Simulation summary

crystal; space group; case; functional; result; measured
HfZrNbN3; Imm2; -; PBE; DOS within ~0.2 eV of E_F 0.314 states/eV per atom; -
orthorhombic Cu6GeGa; Pmm2; fixed Cu6SnGa cell; PBEsol; DOS within ~0.2 eV of E_F 0.295 states/eV per atom; -
NiCu3; R-3m; +2% biaxial strain in the (0001) plane, other dimensions held; PBE; "DOS within ~0.2 eV of E_F 0.532 states/eV per atom; average electron speed at the Fermi level 5.300 10⁵ m/s"; -
TaSe2; P63/mmc; +1.5% biaxial strain in the (0001) plane; optB88-vdW; "DOS within ~0.2 eV of E_F 0.903 states/eV per atom; E_strain 6.319 meV/atom; average in-plane normal stress (+ tensile, − compressive) 2.769 GPa"; -
trigonal CoCuIn; P3m1; -; PBE; "DOS within ~0.2 eV of E_F 0.996 states/eV per atom; average electron speed at the Fermi level 2.706 10⁵ m/s; DOS spin polarization near E_F -61.69 %; largest local spin magnetic moment μ_spin 1.306 Bohr magnetons"; -
cubic MnMg2In; Fm-3m; -; PBEsol; "DOS within ~0.2 eV of E_F 0.647 states/eV per atom; average electron speed at the Fermi level 5.378 10⁵ m/s; DOS spin polarization near E_F -46.26 %; largest local spin magnetic moment μ_spin 3.735 Bohr magnetons"; -
tetragonal HfTiN2; P4/mmm; -; LAK; "DOS within ~0.2 eV of E_F 0.385 states/eV per atom; average electron speed at the Fermi level 7.810 10⁵ m/s"; -
tetragonal Re6InGeC2; P4/mmm; -; PBE; DOS within ~0.2 eV of E_F 0.948 states/eV per atom; -
hexagonal LaCrGe3; P63/mmc; (0001) plane strained biaxially by -1%; PBEsol; "DOS within ~0.2 eV of E_F 0.352 states/eV per atom; DOS spin polarization near E_F -60.21 %; largest local spin magnetic moment μ_spin 1.375 Bohr magnetons; E_strain 3.370 meV/atom; average in-plane normal stress (+ tensile, − compressive) -2.780 GPa"; unstrained LaCrGe3 (hexagonal perovskite, P63/mmc): ordered moment = 1.4 μB (for Cr, 5 K, neutron powder diffraction)
rhombohedral Hf2W2C3; R-3m; uniaxially strained by +1% along [0001]; PBEsol; DOS within ~0.2 eV of E_F 0.470 states/eV per atom; -
hexagonal ZrTiMoC; P-6m2; -; r²SCAN; DOS within ~0.2 eV of E_F 0.882 states/eV per atom; -
trigonal AgAuSn2; P-3m1; -; r²SCAN; "DOS within ~0.2 eV of E_F 0.362 states/eV per atom; average electron speed at the Fermi level 10.59 10⁵ m/s"; -